DFT results

- Hf2TiSiC4 (space group P3m1): WC volume 13.7 Å³/atom
- TiVS4 (space group No. 10): vdW-DF-C09 (remark: doubtful) volume 17.2 Å³/atom
- Ge2BiSbSe5 (space group No. 160): DFT-LDA volume 24.6 Å³/atom
- MgZnSe2 (space group No. 156), -3% strain applied along the [0001] axis: MACE-MPA-0 (machine-learned potential) volume 25.2 Å³/atom
- Ag2TiSe3 (space group No. 44): DFT (PBEsol) volume 24.9 Å³/atom
- Sr3ZnMg3Si2 (space group P-62m): DFT (PBEsol) volume 25.3 Å³/atom
- Mo2Sn3Ge (space group No. 42): HSEsol volume 19.0 Å³/atom
- TiTa3Si2 (space group No. 42): HSEsol volume 15.5 Å³/atom
- Pb2CdSnSe4 (space group R3m): r2SCAN meta-GGA volume 27.2 Å³/atom
- CsNa2P (space group No. 59): AM05 volume 31.9 Å³/atom
- RuNi5Sn2 (space group No. 139): DFT-LDA (remark: doubtful) volume 12.6 Å³/atom
- OsSi2 (space group No. 225): OFR2 volume 15.3 Å³/atom
- cinnabar (HgS) (space group P3221): DFT (PBEsol) volume 23.3 Å³/atom; vs lab value: volume = 23.55 Å³/atom (diffraction)
- TlZnF3 (space group No. 221): r2SCAN meta-GGA volume 14.0 Å³/atom
- HgSnCl6 (space group R-3): r2SCAN meta-GGA volume 25.6 Å³/atom
- BaCoF6 (space group No. 166): PET-OMat-S (machine-learned potential) volume 14.3 Å³/atom
- Mg7Zn (space group No. 225): r2SCAN meta-GGA volume 21.4 Å³/atom
- Ag3Pd5Ni2 (space group No. 6): EAM (force field) volume 14.8 Å³/atom
- MgPb2HgTe4 (space group P2/m): r2SCAN meta-GGA volume 31.1 Å³/atom
- LaCoH6 (space group No. 166): MS2 volume 8.3 Å³/atom
- Cd5ZnSeS3Te2 (space group Cm), -3% biaxial strain in the (010) plane: Stillinger-Weber (force field) volume 26.3 Å³/atom
- Rb2NaCdF6 (space group No. 225): optPBE-vdW volume 17.3 Å³/atom
- Sc2GeSb2Te7 (space group P-3m1), +1% biaxial strain in the (0001) plane: r2SCAN+rVV10 volume 31.2 Å³/atom
- Cu2NiPt (space group P4/mmm): DFT-LDA volume 11.8 Å³/atom
- PdAuMg (space group No. 107): DFT (PBEsol) volume 16.1 Å³/atom
- TiTe2 (space group No. 166): r2SCAN+D3(BJ) volume 28.0 Å³/atom; vs lab value: TiTe2 (P-3m1): volume = 26.76 Å³/atom (diffraction)
- HfAuAl (space group No. 216), (001) in-plane biaxial strain of -0.5%: DFT (PBEsol) volume 20.0 Å³/atom
- CsCl-type CsI (space group No. 221), at p = 1 GPa: SCAN volume 45.6 Å³/atom; vs lab value: CsI (Pm-3m) at ambient pressure: volume = 47.62 Å³/atom (diffraction)
- wurtzite-kesterite Ag2ZnSnS4: PET-MAD-S 1.6 (machine-learned potential) volume 23.1 Å³/atom
- TiVMoCu (space group No. 216): SCAN volume 14.1 Å³/atom
- Ca2PdNiZn (space group No. 44): HSE06 hybrid DFT volume 20.6 Å³/atom
- CaLaNi2As2 (space group No. 164): DFT (PBEsol) volume 19.3 Å³/atom